Calculated properties

Within r2SCAN, Zr2ZnAl3 (space group P63/mmc) is found to have an atomic volume of 17.3 A^3/atom. Within optB88-vdW, BeZnS2 (space group #26) is found to have a hole eff. mass (directional harmonic avg.) of 0.593 m_0. Mg3PI3 (space group Pm) was studied in PBEsol, where its atomic volume equals 33.8 A^3/atom. Within HSE06, Mo2RuIr5Al4 (space group #139) (-1.6% uniaxial strain along [100]) is found to have a calculated energy gap of 0.00 eV. Within PBEsol, AuAgCuZn (space group #216) is found to have a DOS within ~0.2 eV of EF of 0.278 states/eV per atom, a ⟨vF⟩ of 12.59 10⁵ m/s, a Hill-averaged shear modulus GH of 25.06 GPa, a Young's modulus (Voigt–Reuss–Hill average) of 71.05 GPa, a c11 of 146.5 GPa and a c12 of 142.7 GPa. Within LDA, Nb4Mo3Ir (space group #47) is found to have a DOS within ~0.2 eV of EF of 0.611 states/eV per atom. Sn3TeSe5 (space group #146) (-1.5% biaxial strain in the (0001) plane) was studied in HSE06, where its calculated smallest valence-to-conduction band gap at the same k-point equals 1.197 eV. Within PBEsol, KAlSi (space group #187) (remark: doubtful: the gap is so narrow that the bands may be inverted) is found to have a hole eff. mass (directional harmonic avg.) of 0.446 m_0. Within PET-OMat-S (machine-learned potential), BaZrAs2 (space group #194) is found to have a Hill-averaged shear modulus GH of 34.49 GPa, a Young's modulus (Voigt–Reuss–Hill average) of 87.36 GPa, a c11 of 93.12 GPa, a c12 of 39.09 GPa, a c13 of 47.27 GPa and a c33 of 111.9 GPa. GePb10C (space group #156) was studied in rVV10, where its atomic volume equals 38.4 A^3/atom. In the lab, KTaO3 (Pm-3m) shows a band gap of 3.5 eV (n-type). Within ωB97X, cubic KTaO3 (+0.5% uniaxial strain along [110]) is found to have a calculated energy gap of 8.50 eV. SrCaO2 (space group #129) (2 + 2 superlattice) was studied in PBEsol+D3(BJ) (remark: doubtful: it includes the strain energy of another functional's geometry), where its E_f equals -3.00 eV atom⁻¹. Within r2SCAN, MgGeAs2 (space group #33) is found to have a theoretical density of 4.141 g/cm³, a mean nearest-neighbour distance of 2.469 Å, a unit-cell parameter a of 7.017 Å, a b of 8.380 Å, a c of 6.733 Å and a mean bond length between the As site and its 4 nearest neighbours of 2.528 Å. Experimentally, ZnAs2 (P21/c) has a volume of 23.29 Å³/atom (diffraction). ZnAs2 (space group Pna21) was studied in HSEsol+SOC, where its atomic volume equals 22.9 A^3/atom. Within r²SCAN+rVV10, CoPt3Al4 (space group R3) (at 3 GPa) is found to have a DOS within ~0.2 eV of EF of 0.573 states/eV per atom. Within r2SCAN, Cd2Zn3Te5 (space group #119) is found to have an atomic volume of 31.1 A^3/atom. Within HSE06+D3(BJ), V2TiS5Te (space group #156) is found to have an atomic volume of 18.0 A^3/atom. Pt6CdAg3 (space group #6) (+0.75% biaxial strain in the (010) plane) was studied in LDA, where its DOS within ~0.2 eV of EF equals 0.652 states/eV per atom. HfSi3C4 (space group P-4m2) was studied in HSE06, where its atomic volume equals 11.6 A^3/atom. Na2Fe2OTe2 (space group #139) (on the lattice of Na2Fe2OSe2) was studied in CHGNet 0.3.0 (machine-learned potential) (remark: without LO-TO splitting), where its highest Γ-point phonon frequency equals 414 cm⁻¹. Within optB88-vdW, Mo3TiC2Sn2 (space group #156) is found to have a calculated energy gap of 0.00 eV. Within PBEsol, CsRb4I4Cl (space group #71) is found to have an electron effective mass m* of 0.34 m_0. BaSrSb (space group #129) was studied in PET-OMat-S (machine-learned potential), where its E_f equals -0.82 eV atom⁻¹. Within OFR2, Mn2Ge (space group #194) (+0.5% biaxial strain in the (0001) plane) is found to have an atomic volume of 12.5 A^3/atom.